DFT-HSE06 gives rhombohedral Y₂TeH₄ (space group R3̄m) an energy of formation of -0.96 eV per atom.
r2SCAN+rVV10 gives orthorhombic TeO₂ (space group Aea2) an energy of formation of -0.86 eV per atom. Measurements on TeO2 (P43212) find a formation enthalpy of -322.7 kJ/mol (298.15 K).
DFT-r2SCAN gives monoclinic Sc₂VC₂ (space group C2/c) an energy of formation of -0.71 eV per atom.
PET-OMAD-S (machine-learned potential) gives hexagonal Zr₃CN₂ (space group P6̄2m) an energy of formation of -1.11 eV per atom.
DFT-PBEsol predicts that hexagonal Mg₄IrPdGe₂ (space group P6̄m2) has an energy of formation of -0.48 eV per atom.
OFR2 predicts that orthorhombic AgScZr₂ (space group Pmm2) has an energy of formation of -0.10 eV per atom.
DFT-r2SCAN gives LiZnP (space group P63mc) an energy of formation of -0.63 eV per atom.
PET-OMat-S+D3(BJ) (machine-learned potential) gives triclinic BaAg₂HfSeS₃ (space group P1) an energy of formation of -1.15 eV per atom.
DFT-PBEsol predicts that orthorhombic In₃GaAs₄ (space group Amm2) has an energy of formation of -0.21 eV per atom.
DFT (LDA) gives monoclinic Ti₃Se₂S₄ (space group C2/m) an energy of formation of -1.37 eV per atom.
BLYP gives Cu2ZnBr4 (space group I-42m) an energy of formation of -0.64 eV per atom.
DFT-r2SCAN predicts that cubic Hf₃RuCN₃ (space group Pm3̄m) has an energy of formation of -1.20 eV per atom.